First-principles data

| compound | symmetry | functional | remark | result | experiment |
|---|---|---|---|---|---|
| ZrReMn | Imma | r2SCAN | - | V/N 16.5 Å³ per atom | - |
| MnCdOF$_{2}$ | Cc | r2SCAN+U | - | density 5.36 g/cm3; formation energy with respect to competing phases 53 meV atom⁻¹ | - |
| Rb3ScF6 | Fm-3m | HSE06 | - | net magnetic moment μ 0.00 Bohr magnetons per atom | - |
| Na2CoVO4 | Pc | r2SCAN | - | max. atomic moment 2.30 μB; μ_0M_s 0.22 T; magnetic energy difference ΔE = E$_{other}$ − E$_{FM}$ (lowest-energy other order) 13 meV per magnetic atom | - |
| Mn$_{2}$BrCl$_{3}$ | P2$_{1}$ | r2SCAN+U+rVV10 | - | density 3.55 g/cm3; formation energy with respect to competing phases 23 meV atom⁻¹ | - |
| Mn$_{2}$CuF$_{6}$ | C2/m | HSE06 | - | HSE06 band gap 2.35 eV | - |
| Mn$_{2}$ZnN$_{2}$ | I4/mmm | r2SCAN | - | max. atomic moment 3.46 μB; μ_0M_s 0.00 T; absolute spin polarisation at the Fermi level 0.0 %; magnetic energy difference ΔE = E$_{other}$ − E$_{FM}$ (lowest-energy other order) -70 meV per magnetic atom | - |
| Al$_{2}$O$_{2}$BrCl | Amm2 | r2SCAN+rVV10 | - | ΔH$_{f}$ -2.52 eV per atom | - |
| α-MoMnO$_{4}$ | - | r2SCAN+U | - | density 4.14 g/cm3; formation energy with respect to competing phases 17 meV atom⁻¹ | density 4.178 g/cm³ (α, from lattice constants) |
| CsFeSnS3 | Cmcm | r2SCAN linear response, Monte Carlo | - | T_N (linear response) 258 K | - |
| Cr$_{3}$Fe$_{3}$S$_{8}$ | R-3m | r2SCAN | - | V/N 17.5 Å³ per atom | - |
| Pd$_{2}$LiH$_{2}$ | P-3m1 | PBEsol | - | density 7.75 g/cm3; DOS at the Fermi level 0.21 per eV per atom | - |
| CoSr$_{3}$O$_{4}$ | C2/c | r2SCAN+U | - | ΔH$_{f}$ -2.55 eV per atom | - |
| AlRh$_{2}$Sc | Fm-3m | r2SCAN | - | density 7.80 g/cm3; formation energy with respect to competing phases -24 meV atom⁻¹; atomization energy per atom 5.79 eV per atom; DOS at the Fermi level 0.12 per eV per atom | - |
| AcP | Fm-3m | r2SCAN | - | ion-clamped dielectric constant (r²SCAN) 14.67 | - |
| BeCoFeV | P4/nmm | r2SCAN | - | V/N 10.1 Å³ per atom | - |
| TaMn4GaAl2 | I4/mmm | r2SCAN | - | max. atomic moment 3.34 μB; μ_0M_s 1.20 T; absolute spin polarisation at the Fermi level 51 %; magnetic energy difference ΔE = E$_{other}$ − E$_{FM}$ (lowest-energy other order) 85 meV per magnetic atom | - |
| FeMnBa$_{2}$O$_{6}$ | P-3m1 | r2SCAN+U | - | ΔH$_{f}$ -2.35 eV per atom | - |
| tetragonal LiBO$_{2}$ | - | r2SCAN | - | density 2.90 g/cm3; atomization energy per atom 5.92 eV per atom | LiBO2 (P21/c): density 2.18 g/cm³ |
| FeKO$_{2}$ | Pna2$_{1}$ | PBE+U | - | calculated smallest direct gap 2.97 eV | - |
| AlCaSiH | P3m1 | PBE | - | ΔH$_{f}$ -0.40 eV per atom | - |
| FeBaO$_{3}$ | R3m | r2SCAN | - | ΔH$_{f}$ -2.25 eV per atom | - |
| FeSbTe | P2$_{1}$/c | r2SCAN+rVV10 | - | calculated electronic band gap 0.46 eV | - |
| MgSr$_{2}$PoO$_{6}$ | R3 | r2SCAN | - | ion-clamped dielectric constant (r²SCAN) 3.73 | - |
| Rb2HgSn | Cmcm | r2SCAN | - | net magnetic moment μ 0.00 Bohr magnetons per atom | - |
| cubic CsClO$_{4}$ | F-43m | PBE | - | V/N 22.3 Å³ per atom | volume 21.01 Å³/atom (diffraction) |
| V$_{2}$HfS$_{4}$ | C2/m | r2SCAN | - | calculated electronic band gap 0.32 eV | - |
| InPb$_{2}$Br$_{5}$ | I4/mcm | r2SCAN+rVV10 | - | V/N 30.6 Å³ per atom | - |
| TiSrGeO$_{5}$ | Cc | r2SCAN | - | modulus of rigidity (G) 47 GPa; elastic modulus 125 GPa | - |
| CuPbTlO$_{2}$ | P-1 | HSE06 | - | calculated electronic band gap 0.97 eV | - |
| Au$_{3}$RbSe$_{2}$ | P-3m1 | r2SCAN+rVV10 | - | modulus of rigidity (G) 9 GPa; elastic modulus 23 GPa | - |
| Re$_{8}$Mo$_{3}$K$_{5}$O$_{31}$ | Amm2 | r2SCAN | the magnetic order is undecided | net magnetic moment μ 0.02 Bohr magnetons per atom | - |